{"compound": "AgK3S4Sn", "space_group": "No. 4", "method": "r²SCAN", "net spin moment [μB per atom]": 0.00}
{"compound": "CsCu2AuF8", "space_group": "C2/m", "method": "r²SCAN", "formation energy from the elements [eV/atom]": -1.84}
{"compound": "Cs4IrNi3O8", "space_group": "No. 38", "method": "r²SCAN", "mass per unit volume [g cm⁻³]": 4.73, "energy relative to competing phases [meV atom⁻¹]": 37, "cohesive energy [eV/atom]": 4.18}
{"compound": "AgCsF3 perovskite", "space_group": "No. 140", "method": "PBE", "mass per unit volume [g cm⁻³]": 5.20, "energy relative to competing phases [meV atom⁻¹]": -37, "cohesive energy [eV/atom]": 3.21, "Fermi-level density of states [per eV per atom]": 0.22}
{"compound": "LaO6SiTa", "space_group": "No. 1", "system": "no spin", "method": "PBE", "formation energy from the elements [eV/atom]": -3.06}
{"compound": "BeH3Li", "space_group": "No. 2", "method": "r²SCAN", "formation energy from the elements [eV/atom]": -0.25}
{"compound": "NiMnO2", "space_group": "R-3m", "method": "r²SCAN", "net spin moment [μB per atom]": 0.00}
{"compound": "thallium monotelluride (TlTe)", "space_group": "No. 140", "method": "r2SCAN+rVV10", "formation energy from the elements [eV/atom]": -0.28, "measured": "formation enthalpy -45 kJ/mol (at 298 K, by electromotive force measurements)"}
{"compound": "Cl4TiV", "space_group": "No. 10", "method": "r2SCAN+U+rVV10", "formation energy from the elements [eV/atom]": -1.73}
{"compound": "CsTaSe5", "space_group": "P21", "method": "r2SCAN+rVV10", "formation energy from the elements [eV/atom]": -0.74}
{"compound": "Ga3Ir2Th3Zn", "space_group": "No. 189", "system": "no spin", "method": "r²SCAN", "compression modulus [GPa]": 119}
{"compound": "Ge8La3U", "space_group": "No. 115", "method": "PBE", "atomic volume [Å3/atom]": 23.6}